Simulation summary

At the HSE06 level, bct indium ((100) plane strained biaxially by +3%) shows a computed band gap of 0.00 eV. When unstrained In (I4/mmm) is measured, the band gap is 0 eV (a metal, no gap).
At the SCAN level, tetragonal AgGa3As2Se2 (P-4m2, No. 115) ((110) in-plane biaxial strain of +2.4%, no out-of-plane cell relaxation) shows a computed band gap of 0.00 eV.
At the HSE06 level, Ca2AgAuO4 (C2/m) shows a computed band gap of 2.40 eV.
According to WC, tetragonal Mg2SeS (P-4m2, No. 115) (superlattice, 3/3 stacking) has a computed band gap of 2.71 eV.
According to sX-LDA, ZrSn3S8 (R-3m) has a computed band gap of 0.96 eV.
At the HSE06 level, tetragonal NbPt2Zn3 (P4/mmm, No. 123) shows a computed band gap of 0.00 eV.
According to BLYP, Ba3Be3AsP2H3 (R3) has a computed band gap of 1.56 eV.
At the AM05 level, orthorhombic InSnF5 (Immm, No. 71) ((001) plane strained biaxially by -1.5%) shows a computed band gap of 1.39 eV.
According to r2SCAN0, trigonal InGa3P4 (P3m1, No. 156) ((10-10) plane strained biaxially by -3.6%) has a computed band gap of 2.12 eV.
At the r2SCAN+SOC level, MoSi2 (P4/mmm) shows a computed band gap of 0.00 eV.
According to HSE06, cubic BaSrZrNbO6 (F-43m, No. 216) has a computed band gap of 0.00 eV.
At the MGGAC level, tetragonal sodium azide (I4/mcm, No. 140) shows a computed band gap of 4.50 eV.
According to HSE06, orthorhombic TaV2Mn (Immm, No. 71) has a computed band gap of 0.00 eV.
At the HSE06 level, MgPb2ZnTe4 (R3m) shows a computed band gap of 1.12 eV.
According to GFN1-xTB (tight binding), tetragonal GeSi3 (P-4m2, No. 115) (under 3 GPa pressure) (remark: doubtful: the gap is so narrow that the bands may be crossed or inverted) has a computed band gap of 0.08 eV.
According to MS1, SrCu2 (I41/amd) has a computed band gap of 0.00 eV.
According to PBEsol, rhombohedral MgPtO3 (R3c, No. 161) has a computed band gap of 1.30 eV.
According to r2SCAN+SOC, trigonal Pb7Ge4Si (P3m1, No. 156) has a computed band gap of 0.00 eV.
At the mBEEF level, monoclinic PtPdSe4 (P21/c, No. 14) ((001) plane strained biaxially by +1.5%) shows a computed band gap of 0.31 eV.
At the vdW-DF-cx level, CaRhSi (P4/nmm) shows a computed band gap of 0.00 eV.
At the PBEsol level, rhombohedral HgZn4Se2Te3 (R3m, No. 160) shows a computed band gap of 0.00 eV.
According to HSE06, chalcopyrite copper aluminum diselenide (I-42d, No. 122) ((100) plane strained biaxially by -1%) has a computed band gap of 2.32 eV. In the lab, unstrained CuAlSe2 (I-42d) shows a band gap of 2.67 eV (295 K).
At the PBEsol level, monoclinic GaAl3Sb3As (Pm, No. 6) shows a computed band gap of 0.22 eV.
According to DD-r2SCANH, ZrGeO4 (I41/amd) (+0.5% biaxial strain in the (001) plane) has a computed band gap of 7.39 eV.
At the HSE06 level, orthorhombic NaYSeTe (I212121, No. 24) shows a computed band gap of 3.07 eV.
According to PBEsol, rhombohedral NiPt3 (R-3m, No. 166) has a computed band gap of 0.00 eV.
At the PBEsol level, L12 TiPt3 (-2% uniaxial deformation along [111]) shows a computed band gap of 0.00 eV.
At the PBEsol level, Al4NP2As (Pmm2) (+1% uniaxial strain along [001]) shows a computed band gap of 0.70 eV.
According to r2SCAN+rVV10, ScMnPb (P63/mmc) has a computed band gap of 0.00 eV.
According to LDA, tetragonal NbTaSi (I4/mmm, No. 139) has a computed band gap of 0.00 eV.
At the HSEsol level, tetragonal BaMgAu (P4/nmm, No. 129) shows a computed band gap of 0.00 eV.
At the GLLB-SC level, double perovskite Ba2ScNbO6 (Fm-3m) (at 16 GPa) shows a computed band gap of 5.51 eV.